Simulation summary

Formula; Symmetry; Case; Method; Remark; Average volume per atom [Å3/atom]; observed
RbCoPBr; Cc; -; DFT-PBEsol; -; 27.6; -
AgBSn; P63/mmc; -; DFT-PBEsol; -; 17.4; -
TiSiC2; P3m1; -; PET-MAD-S 1.6 (machine-learned potential); -; 11.7; -
CuAlTi2O6; R3; -; DFT-PBEsol; -; 9.7; -
Mg2HgZnTe4; R3m; -; DFT-PBE; -; 33.8; -
Cd4SSeTe2; Pmm2; -; DFT-PBE; -; 25.6; -
TiTa2NbCo8; P3m1; -; SevenNet-l3i5 (machine-learned potential); -; 12.6; -
Ga2AlNAs2; Imm2; -; PET-OMat-S (machine-learned potential); -; 18.7; -
PbTa4C4Sn; P3m1; -; DFT-PBEsol; -; 16.4; -
B2 MnNi; -; -; DFT-PBE; -; 12.4; volume = 13.23 Å³/atom (diffraction)
MnSe; R-3m; -1% biaxial strain in the (11-20) plane; SevenNet-0 (machine-learned potential); -; 19.8; unstrained MnSe (P63mc): volume = 24.70 Å³/atom (diffraction)
Y2MnFeO6; P-6m2; at 16 GPa; PET-OMat-S (machine-learned potential); not the ground state; 11.8; -
normal spinel Mg2SnO4; -; -; optB88-vdW; -; 11.8; -
CdSiNSb; P3m1; at 0.5 GPa; LAK; -; 22.0; -
8H-SiC; P63mc; -3% uniaxial strain along [0001]; r2SCAN+D3(BJ); -; 10.0; unstrained SiC (8-layer polytype, P63mc): volume = 10.34 Å³/atom (diffraction)
Ag2Cu3Al3; C2/m; -; DFT-PBEsol; -; 14.1; -
Ta3Nb3C4N2; Pm; +4.5% uniaxial strain along [001]; DFT-PBE; -; 12.2; -
WMoS2Se2; P3m1; -1.5% biaxial strain in the (0001) plane; r2SCAN+D3(BJ); -; 18.7; -
MgZn3Se4; P3m1; -; PBEsol+D3(BJ); -; 23.2; -
B20 CoGe; P213; at 8 GPa; r2SCAN+rVV10; -; 11.5; -
Hf2GeSiTe2; P-4m2; -; PET-MAD-S 1.6 (machine-learned potential); doubtful: it relaxed to a cell whose proportions differ from the given one's by over 8%; 23.1; -
HfTaMoC3; P3m1; -; DFT (r2SCAN); -; 11.3; -
CdHgS2; R3m; -; DFT-PBE; -; 26.6; -
B-type Sc2O3; -; -; DFT-PBEsol; -; 10.9; Sc2O3 (Ia-3): volume = 11.96 Å³/atom (diffraction)
Ni2Ga3; P-3m1; -; MACE-MPA-0 (machine-learned potential); -; 14.2; volume = 13.89 Å³/atom (diffraction)
CuNi3In2; P-6m2; -; SevenNet-l3i5 (machine-learned potential); -; 16.0; -
ZrTaSi2; P21/m; -; DFT-PBE; -; 16.5; -
LaBiAl2O6; P4/nbm; -; MACE-MPA-0 (machine-learned potential); -; 11.2; -
Sn3C2Ge; I-4m2; -; DFT-PBEsol; -; 20.1; -
AuCu9Ga2; P3m1; +1.6% biaxial strain in the (0001) plane; DFT-PBE; -; 13.7; -
InGaN2; Pmn21; -; PET-OMat-S (machine-learned potential); -; 13.8; -
Sc4YN5; C2/m; -; PET-MAD-S 1.6 (machine-learned potential); -; 12.0; -